DFT results

monoclinic Cr2TiZrN4 (P2/m, monoclinic) was studied in MACE-MPA-0 (machine-learned potential) (remark: without LO-TO splitting), where its highest-frequency Γ mode without LO–TO splitting equals 515 cm^-1. Within PBE+D3(BJ), 6H-CdI2 (P-3m1, trigonal) (+3% (0001) biaxial strain) (remark: without LO-TO splitting) is found to have a highest-frequency Γ mode without LO–TO splitting of 136 cm^-1. rhombohedral GaF3 was studied in PBEsol (remark: without LO-TO splitting), where its highest-frequency Γ mode without LO–TO splitting equals 639 cm^-1. trigonal PtRb2C2 (P-3m1, trigonal) (in the unit cell of K2PtC2) was studied in PBE (remark: without LO-TO splitting), where its highest-frequency Γ mode without LO–TO splitting equals 1808 cm^-1. As measured, unstrained PtRb2C2 (P-3m1) has a highest zone-centre phonon of 1833 cm⁻¹ (powder, Raman). HfWTiN3 (Imm2) was studied in PET-OMat-S (machine-learned potential) (remark: without LO-TO splitting), where its highest-frequency Γ mode without LO–TO splitting equals 625 cm^-1. hexagonal InS (P-6m2, hexagonal) was studied in r²SCAN+rVV10 (remark: without LO-TO splitting), where its highest-frequency Γ mode without LO–TO splitting equals 297 cm^-1. As measured, InS (Pnnm) has a highest zone-centre phonon of 317.6 cm⁻¹ (single crystal, 300 K, Raman scattering). Within PBE, a nanosheet of MoTe2 (biaxially strained in plane by +2.4%) (remark: without LO-TO splitting) is found to have a highest-frequency Γ mode without LO–TO splitting of 281 cm^-1. CsCl-type MgPd (Pm-3m) (+3% uniaxial strain along [001], other dimensions held) was studied in EAM (force field) (remark: without LO-TO splitting), where its highest-frequency Γ mode without LO–TO splitting equals 269 cm^-1.